Computed values

compound & case & functional & result & observed \\
\hline
beta-Sn & 2 GPa & PBEsol & volume 26.0 Å³ per atom & Sn (I41/amd) at ambient pressure: volume 27.06 Å³/atom (298 K, diffraction) \\
omega-Ti & 6 GPa & GFN1-xTB (tight binding) & lowest optical phonon at the zone centre (negative if imaginary) -59.16 cm⁻¹ & - \\